DFT results

Task: estimate the HSE06+D3 result for ZrSnTe₄ (space group Cmc2₁, #36).
Answer: calculated bandgap 0.67 eV

Task: estimate the HSE result for Sn₂GeSSe₅ (space group P3m1, #156).
Answer: calculated bandgap 0.65 eV

Task: estimate the HSE result for MgHg2Zn3Te6 (space group Pmm2).
Answer: calculated bandgap 1.31 eV

Task: estimate the HSE12s result for Al5GaP5As (space group Pmm2) (+6.75% shear strain between [001] and [010]).
Answer: calculated bandgap 1.69 eV

Q: What does r2SCAN+SOC give for CaRhInSn (space group Cmc2₁, #36) (at p = 2 GPa)?
A: The calculated bandgap is 0.00 eV.

Q: What does HSE12s give for Cu2TiTe3 (space group P21/m)?
A: The calculated bandgap is 0.44 eV.

Task: estimate the HSE result for Ca₄Ti₃O₁₀ (space group I4/mmm, #139) (at p = 10 GPa).
Answer: calculated bandgap 3.46 eV

Q: What does MS-PBEl give for Hf4N2AsS (space group P-6m2) (on the lattice of Hf4C2AsS)?
A: The calculated bandgap is 0.00 eV.

Task: estimate the r²SCAN result for Zn₂Cd₄Se₃Te₃ (space group Cm, #8).
Answer: calculated bandgap 0.98 eV

Task: estimate the r2SCAN+D3(BJ) result for C5H5Cl3Zr (space group P21/m) (at 1.5 GPa).
Answer: calculated bandgap 3.55 eV

Q: What does PBE0-1/3 give for Pb₅CdS₆ (space group P-3m1, #164) (at p = 2 GPa)?
A: The calculated bandgap is 1.81 eV.

Q: What does SCAN+rVV10 give for TeO₃ (space group P-42₁c, #114) (at p = 2 GPa)?
A: The calculated bandgap is 0.64 eV.
As measured, TeO3 (VF3-type rhombohedral (phase I, beta-TeO3), R-3c) at ambient pressure has a band gap of 3.25 eV (powder).

Task: estimate the OFR2 result for TlRbLa₂O₄ (space group P-6m2, #187) (lattice parameters set to CsRbLa₂O₄ values).
Answer: calculated bandgap 2.13 eV

Q: What does HSE give for Cd₅HgSSe₅ (space group P3m1, #156)?
A: The calculated bandgap is 1.20 eV.

Task: estimate the HSE result for CaCu₂Ga (space group R-3m, #166).
Answer: calculated bandgap 0.00 eV

Task: estimate the HSE result for Y₄AlP₅ (space group I4/m, #87).
Answer: calculated bandgap 0.00 eV

Task: estimate the LAK result for SrGa₂ (space group P6/mmm, #191) (+4.5% uniaxial strain parallel to [1-100]).
Answer: calculated bandgap 0.00 eV

Task: estimate the r²SCAN result for LiIn₅S₄Se₄ (space group P-42m, #111) (+2% strain along the [110] axis, no transverse cell relaxation).
Answer: calculated bandgap 1.52 eV

Task: estimate the DD-r2SCANH result for C₂₀H₁₄F₄O₄ (space group P-1, #2).
Answer: calculated bandgap 5.04 eV

Task: estimate the r²SCAN result for Ag2ZrCl6 (space group R-3).
Answer: calculated bandgap 2.94 eV

Q: What does HSE give for Ca₄HgTe₄S (space group Immm, #71)?
A: The calculated bandgap is 0.87 eV.

Q: What does TM give for Cu₂Ni₃Sn₂ (space group C2/m, #12) (at p = 9 GPa)?
A: The calculated bandgap is 0.00 eV.

Q: What does DD-r2SCANH give for Mg₂MoO₅ (space group Cmcm, #63) (at p = 15 GPa)?
A: The calculated bandgap is 3.64 eV.

Task: estimate the HSE12s result for HgCdSSe (space group Cm).
Answer: calculated bandgap 1.01 eV

Q: What does HSE06+D3 give for ZnAl₂Se₄ (space group R-3m, #166) (+1% (0001) biaxial strain)?
A: The calculated bandgap is 1.86 eV.
When ZnAl2Se4 (I-4) is measured, the band gap is 3.52 eV (at 13 K, by optical spectroscopy, on a single crystal).

Task: estimate the HSE06+D3(BJ) result for SnPt2Se6 (space group C2/m) (+0.5% uniaxial strain along [010]).
Answer: calculated bandgap 0.95 eV

Task: estimate the AM05 result for Hf₂GaC (space group R3m, #160) (at p = 4 GPa).
Answer: calculated bandgap 0.00 eV

Q: What does BEEF-vdW give for LaZr₂Ir₂ (space group I4/mmm, #139)?
A: The calculated bandgap is 0.00 eV.

Task: estimate the r2SCAN+rVV10 result for MnSn₆ (space group Cmcm, #63).
Answer: calculated bandgap 0.00 eV

Task: estimate the AK13 result for Cu₂HgSiS₄ (space group I-42m, #121).
Answer: calculated bandgap 0.97 eV

Q: What does HSE give for ordered Ba₀.₅Sr₀.₅Si₂ (space group P6/mmm, #191)?
A: The calculated bandgap is 0.00 eV.

Q: What does HSE give for AlGaTe2 (space group P4/nmm) (-0.5% biaxial strain in the (001) plane)?
A: The calculated bandgap is 0.00 eV.